First-principles data

- PbSnSi<sub>2</sub>O<sub>8</sub> (No. 6): MACE-MPA-0 (machine-learned potential) ΔH<sub>f</sub> -1.92 eV per atom
- cubic rhenium trioxide: PBE cell parameter a 3.794 Å; vs measured: a = 3.75 Å (cubic DO9 perovskite-like, 12 K, neutron powder diffraction)
- PbMo<sub>6</sub>S<sub>8</sub> Chevrel phase, +2.4% biaxial strain in the (0001) plane, other dimensions held: GFN1-xTB (tight binding) electronic density of states near the Fermi level (within about 0.4 eV) 0.641 states/eV per atom, E(ε) − E(0) 11.47 meV atom⁻¹, mean in-plane stress σ<sub>∥</sub> (positive = tensile) 3.484 GPa
- CuPt-type In<sub>0.5</sub>Ga<sub>0.5</sub>As: PET-MAD-S 1.6+D3(BJ) (machine-learned potential) bulk modulus K 60 GPa
- hcp lanthanum: PET-OMat-S (machine-learned potential) bulk modulus K 22 GPa; vs measured: La (dhcp, P63/mmc): bulk modulus = 24.3 GPa
- NbAs2 (I4/mmm): rev-vdW-DF2 calculated E<sub>g</sub> 0.00 eV; vs measured: NbAs2 (C2/m): band gap = 0 eV (a metal, no gap)
- LaAuSSe (No. 38), at 1 GPa: LAK electronic density of states near the Fermi level (within about 0.2 eV) 0.190 states/eV per atom, mean Fermi speed 9.552 10⁵ m/s
- ordered Hf<sub>0.5</sub>Zr<sub>0.5</sub>O<sub>2</sub> (No. 7): LDA calculated E<sub>g</sub> 3.82 eV
- ordered Sn<sub>0.4</sub>Ge<sub>0.6</sub> (No. 166), +0.8% biaxial strain in the (0001) plane: PBE electronic density of states near the Fermi level (within about 0.2 eV) 0.075 states/eV per atom, E(ε) − E(0) 1.098 meV atom⁻¹, mean in-plane stress σ<sub>∥</sub> (positive = tensile) 0.859 GPa
- ordered W<sub>0.75</sub>Mo<sub>0.25</sub>Se<sub>1.5</sub>Te<sub>0.5</sub> (No. 6), -0.8% biaxial strain in the (001) plane: SevenNet-l3i5+D3(BJ) (machine-learned potential) atomic volume 21.0 Å³/atom
- ordered ScGa<sub>0.5</sub>Al<sub>0.5</sub>O<sub>3</sub> (No. 146), +3% biaxial strain in the (0001) plane: LDA harmonic average of the effective mass of holes over crystal directions 1.064 m_e
- MgZn4S5 (R3m), +1.5% biaxial strain in the (0001) plane, other dimensions held: PBE average nearest-neighbor distance 2.383 Å, shortest Mg–neighbor distance in the first coordination shell 2.435 Å, distance from magnesium to the furthest atom in its first coordination sphere 2.485 Å
- CdPdY (No. 216): PET-MAD-S 1.6 (machine-learned potential) atomic volume 24.4 Å³/atom
- Zn<sub>3</sub>AuMn<sub>4</sub> (No. 123), +1% uniaxial strain along [100]: MACE-MPA-0 (machine-learned potential) atomic volume 14.6 Å³/atom
- Cd<sub>2</sub>Na<sub>4</sub>CS<sub>2</sub> (No. 123): LDA electronic density of states near the Fermi level (within about 0.2 eV) 0.391 states/eV per atom
- CuAu-type In<sub>0.5</sub>Ga<sub>0.5</sub>P: PBE shear modulus (VRH average) 39.08 GPa, Young's modulus (Voigt–Reuss–Hill average) 98.09 GPa, C11 125.5 GPa, C12 24.48 GPa, C13 48.99 GPa